Simulation summary

r2SCAN run on V24Si24SbAs22Te in Cm finished: ρ = 6.06 g/cm3, formation energy ΔE_cp relative to the most competing phases = 37 meV/atom, E_coh = 4.48 eV per atom, DOS(E_F) = 0.17 per eV per atom
r²SCAN+U run on Ce7Ni2O16 in I4/mmm finished: cell volume per atom = 12.9 Å^3/atom
r²SCAN+rVV10 run on K12Hg2AsTe5 in R-3m finished: net magnetization = 0.00 μB per atom
r2SCAN run on cubic Co2NbSn finished: shear elastic modulus = 85 GPa, E = 222 GPa
HSE06+D3 run on germanium monosulfide (GeS) in P6_3mc finished: theoretical E_gap = 1.89 eV [expt.: GeS (orthorhombic): band gap 1.6 eV (indirect)]
r2SCAN run on ScHf2N in P3m1 finished: bulk modulus B_0 = 133 GPa
r2SCAN run on ZnBeSe2(100) surface in Pmc2_1 finished: surface formation energy = 0.40 J m⁻²
r2SCAN run on Ba8In5Ta5O27 in P-3m1 finished: ρ = 7.82 g/cm3, formation energy ΔE_cp relative to the most competing phases = 27 meV/atom, E_coh = 6.13 eV per atom
r²SCAN+U+rVV10 run on LiNi2AlO6 in C2/m finished: bulk modulus B_0 = 90 GPa
r2SCAN run on MgGaAl2(112) surface in P4/mmm finished: surface formation energy = 0.70 J m⁻²
HSE06 run on Y2Be2SiO7 in P21 finished: theoretical E_gap = 6.22 eV
r2SCAN run on Ti2IrAu2 in I4/mmm finished: maximum local magnetic moment = 0.50 Bohr magnetons, spontaneous magnetization = 0.00 T, Fermi-level spin polarization magnitude = 0.00 %, min(E_non-FM) − E_FM = -18.5 meV per magnetic atom
r2SCAN run on Ba2Nb7O8Cl2 in I4/mmm finished: shear elastic modulus = 67 GPa, E = 167 GPa
r²SCAN+rVV10 run on GeAsSe in Pnna (remark: no self-trapped carrier was found) finished: self-trapping energy E_ST of a hole = 0.00 eV
r²SCAN+U run on Y6CoV5O24 in F222 finished: ρ = 4.27 g/cm3
r²SCAN+rVV10 run on Li2TbYTe4 in P2/m finished: shear elastic modulus = 24 GPa, E = 60 GPa
r²SCAN+rVV10 run on RuOsTe4 in P2/m finished: theoretical E_gap = 0.64 eV
r²SCAN+rVV10 run on GaAsO3 in P6_322 finished: cell volume per atom = 13.1 Å^3/atom
HSE06 run on Ca3SiO in R-3m finished: theoretical minimum direct energy gap = 1.21 eV, ρ = 2.59 g/cm3, formation energy ΔE_cp relative to the most competing phases = 31 meV/atom [expt.: Ca3SiO (Pnma): band gap 0.87 eV (powder, diffuse reflectance)]
r2SCAN run on Mg2ZnTe3(310) surface in Cmc2_1 finished: surface formation energy = 0.32 J m⁻²
HSE06 run on Ga7As3O18 in P-1 finished: theoretical minimum direct energy gap = 3.56 eV, theoretical E_g (with SOC) = 3.56 eV
PET-MAD corrected by r²SCAN+rVV10, by classical dynamics run on Cu2S in P21, element: Cu, temperature: 600, vacancies: 0 finished: log₁₀ of the 600 K Cu self-diffusivity D* (defect-free lattice, may be an upper limit) = -5.08 log₁₀ of cm²/s, log₁₀ σ_Cu (ionic, 600 K, perfect crystal, MD with DFT-corrected potential, value or upper limit) = 0.35 S/cm, activation energy for Cu diffusion in the perfect crystal from MD with a DFT-corrected potential = 0.20 eV
r²SCAN+D4 run on Te4O9 in R-3 finished: shear elastic modulus = 29 GPa, E = 72 GPa
r2SCAN run on YThSi2 in Cmcm, (131) surface finished: surface formation energy = 1.33 J m⁻²